rev-vdW-DF2 run on NaZnN (P63/mmc) finished: enthalpy of formation = -0.08 eV atom⁻¹
r2SCAN+rVV10 run on Li4SrP2 (R-3m) finished: enthalpy of formation = -0.96 eV atom⁻¹
DFT (r2SCAN) run on K2NbO3(OH) (Cm) finished: enthalpy of formation = -2.27 eV atom⁻¹
rev-vdW-DF2 run on SrGaN (P4/nmm) finished: enthalpy of formation = -0.72 eV atom⁻¹
DFT (r2SCAN) run on ordered Ga₀.₅Al₁.₅O₃ (R3) finished: enthalpy of formation = -2.99 eV atom⁻¹
r2SCAN+rVV10 run on YRh₃Si₂ (P6/mmm) finished: enthalpy of formation = -1.08 eV atom⁻¹
DFT (r2SCAN) run on CaAlCH (R3̄m) finished: enthalpy of formation = -0.44 eV atom⁻¹
rev-vdW-DF2 run on CaCN₂ (R3̄m) finished: enthalpy of formation = -0.99 eV atom⁻¹; vs experimental value: formation enthalpy = -350.6 kJ/mol, or -0.9084 eV/atom (F5_1, 298 K)
DFT (r2SCAN) run on SrP₃ (C2/m) finished: enthalpy of formation = -0.78 eV atom⁻¹
DFT (PBEsol) run on BaAu₅ (P6/mmm) finished: enthalpy of formation = -0.44 eV atom⁻¹
DFT (r2SCAN) run on tetragonal scheelite BiVO₄ finished: enthalpy of formation = -2.12 eV atom⁻¹
DFT (r2SCAN) run on ScOBr (Pmmn) finished: enthalpy of formation = -3.06 eV atom⁻¹
r2SCAN+rVV10 run on Ti₂Cu (I4/mcm) finished: enthalpy of formation = -0.01 eV atom⁻¹; vs experimental value: Ti2Cu (I4/mmm): formation enthalpy = -24.6 kJ/mol (calorimetry)
DFT (r2SCAN) run on Sc₂TlC (P6₃/mmc) finished: enthalpy of formation = -0.64 eV atom⁻¹
DFT (r2SCAN) run on NaCaSb (F4̄3m) finished: enthalpy of formation = -0.96 eV atom⁻¹
r2SCAN+rVV10 run on CsSiPTe (C2) finished: enthalpy of formation = -0.56 eV atom⁻¹
DFT (r2SCAN) run on CaYS2 (R-3m) finished: enthalpy of formation = -2.35 eV atom⁻¹
DFT (r2SCAN) run on YCu₅Al₇ (Imm2) finished: enthalpy of formation = -0.38 eV atom⁻¹
r2SCAN+rVV10 run on HgZn₂S₃ (Cmc2₁) finished: enthalpy of formation = -0.71 eV atom⁻¹
vdW-DF3-opt2 run on 6R-PbI₂ (R3̄m) finished: enthalpy of formation = -0.62 eV atom⁻¹; vs experimental value: PbI2 (P-3m1): formation enthalpy = -175.5 kJ/mol (standard enthalpy quoted from a thermochemical table)
optB86b-vdW run on Na₂Ba₂P (P3̄m1) finished: enthalpy of formation = -0.50 eV atom⁻¹
r2SCAN+rVV10 run on RbSCN (Pbcm) finished: enthalpy of formation = -0.55 eV atom⁻¹; vs experimental value: formation enthalpy = -54 kcal/mol (298 K)
r2SCAN+rVV10 run on Rb₂AgNbS₄ (Fddd) finished: enthalpy of formation = -1.19 eV atom⁻¹
DFT (r2SCAN) run on La₂Hg₆Cd₈Zn₃ (R3̄m) finished: enthalpy of formation = -0.20 eV atom⁻¹